First-principles data

Formula  Symmetry  Theory  Remark  Result  experimental value
Ba2AlF7  P42/m  r²SCAN  -  in-plane strain for the best match to the Si(001) substrate without symmetry breaking 0.4 %; smallest commensurate supercell area on Si(001) with at most 2% strain 59 Å²; misfit strain for the best simple symmetry-preserving match to Si(001) 0.4 %; strain ε at the optimal simple lattice match with Si(001) 0.4 %  -
MnNiSn  Cmcm, No. 63  r²SCAN  -  density ρ 8.38 g/cc; formation energy with respect to competing phases 18 meV per atom; cohesion energy 3.89 eV/atom; total DOS at the Fermi energy 0.27 per eV per atom  -
MnNi3Ga  I4mm, No. 107  r²SCAN  -  average volume per atom 11.6 Å³/atom  -
chromia  R-3c, No. 167  r²SCAN  -  density ρ 5.24 g/cc; formation energy with respect to competing phases -170 meV per atom; cohesion energy 5.52 eV/atom  density = 5.1 g/cm³, cohesive energy = 2680.4 kJ/mol (standard enthalpy of atomisation at 298 K)
MnCo3Si2  P-3m1, No. 164  r²SCAN  -  in-plane strain for the best match to the Si(111) substrate without symmetry breaking 1.8 %; smallest commensurate supercell area on Si(111) with at most 2% strain 13 Å²; misfit strain for the best simple symmetry-preserving match to Si(111) 1.8 %; strain ε at the optimal simple lattice match with Si(111) 1.8 %  -
lithium iron(III) oxide  P-4n2, No. 118  r²SCAN+U  -  misfit strain for the best simple symmetry-preserving match to Ni(001) 0.4 %  -
BaMgGeO4  P6_3, No. 173  r²SCAN  -  average volume per atom 16.1 Å³/atom  -
LaMnSbO  P4/nmm, No. 129  GGA-PBE  -  density ρ 6.46 g/cc; formation energy with respect to competing phases -14 meV per atom; cohesion energy 5.19 eV/atom  -
La2Co15Br2  P-3, No. 147  GGA-PBE  -  net magnetic moment μ 1.20 μ_B/atom  -
KCuCoS2  I-4m2, No. 119  r²SCAN  the magnetic order is undecided  maximum atomic magnetic moment μ_max 2.16 μ_B; saturation magnetic polarisation Js 0.00 T  -
Ba3Fe2O5F2  I4/mmm, No. 139  r²SCAN  -  maximum atomic magnetic moment μ_max 3.61 μ_B; saturation magnetic polarisation Js 0.00 T; energy advantage of parallel spin alignment over the best alternative arrangement -373 meV per magnetic atom  -
Mo3Mn4P4  Amm2, No. 38  r²SCAN  -  calculated bandgap energy 0.00 eV  -
MnNiAl  I4mm  r²SCAN  -  maximum atomic magnetic moment μ_max 3.64 μ_B; saturation magnetic polarisation Js 0.00 T; magnitude of the spin polarisation P at the Fermi energy 0.0 %; energy advantage of parallel spin alignment over the best alternative arrangement -8 meV per magnetic atom  -
TaRe  Pm-3m, No. 221  r²SCAN  -  average volume per atom 16.2 Å³/atom  -
Ruddlesden-Popper Sr2MnO4  -  r²SCAN  -  calculated bandgap energy 1.20 eV  -
KCaBi  P4/nmm, No. 129  HSE06  -  calculated bandgap energy 1.41 eV  -
B2 TiFe  -  r²SCAN  -  bulk modulus K 207 GPa  -
KCoO2  I-42d  r²SCAN  -  average volume per atom 14.6 Å³/atom  KCoO2 (P4/nmm): volume = 14.36 Å³/atom (diffraction)
lithium chloride  P6_3mc, No. 186  r²SCAN  -  average volume per atom 20.4 Å³/atom  LiCl (Fm-3m): volume = 17.00 Å³/atom (diffraction)
Heusler TiMnCo2  Fm-3m, No. 225  r²SCAN  -  density ρ 7.33 g/cc; formation energy with respect to competing phases -27 meV per atom; cohesion energy 4.72 eV/atom; total DOS at the Fermi energy 0.36 per eV per atom  -
Ba2InO3Br  P4/nmm, No. 129  HSE06  -  calculated bandgap energy 3.26 eV  -
CrO  P4/mmm  r²SCAN  the magnetic order is undecided  maximum atomic magnetic moment μ_max 2.79 μ_B; saturation magnetic polarisation Js 0.00 T  -
Zn2NiCo2Se5  P-4m2, No. 115  r²SCAN  -  maximum atomic magnetic moment μ_max 2.27 μ_B; saturation magnetic polarisation Js 0.00 T; magnitude of the spin polarisation P at the Fermi energy 0.0 %  -
CsSrAs  P4/nmm  r²SCAN  -  net magnetic moment μ 0.00 μ_B/atom  -
Cr2O  C222  r²SCAN  -  smallest commensurate supercell area on Fe(001) with at most 2% strain 147 Å²; strain ε at the optimal simple lattice match with Fe(001) 10.5 %  -
BaMn2O3  Immm, No. 71  r²SCAN  -  smallest commensurate supercell area on Ni(001) with at most 2% strain 42 Å²; strain ε at the optimal simple lattice match with Ni(001) 10.9 %  -
ScNi4Al  P-6m2, No. 187  r²SCAN  -  formation energy -0.39 eV/atom  -
NaMn2AlO4  I-42m  r²SCAN  -  in-plane strain for the best match to the Ni(001) substrate without symmetry breaking 1.1 %; smallest commensurate supercell area on Ni(001) with at most 2% strain 24 Å²; misfit strain for the best simple symmetry-preserving match to Ni(001) 1.1 %; strain ε at the optimal simple lattice match with Ni(001) 1.1 %  -
Li2MgF4  Imma, No. 74  r²SCAN  -  specific capacity for lithium removal in the first oxidation step 469 mAh/g; Li capacity of the first reduction step 469 mAh/g  -
LaMnSiF  R-3m  r²SCAN  -  net magnetic moment μ 0.00 μ_B/atom  -
scacchite (manganese(II) chloride)  R-3m, No. 166  r²SCAN+U+rVV10  -  maximum atomic magnetic moment μ_max 4.50 μ_B; saturation magnetic polarisation Js 0.00 T; energy advantage of parallel spin alignment over the best alternative arrangement -1 meV per magnetic atom  -
Mn2AsP  Pmma  r²SCAN  -  formation energy with respect to competing phases 37 meV per atom; total DOS at the Fermi energy 0.43 per eV per atom  -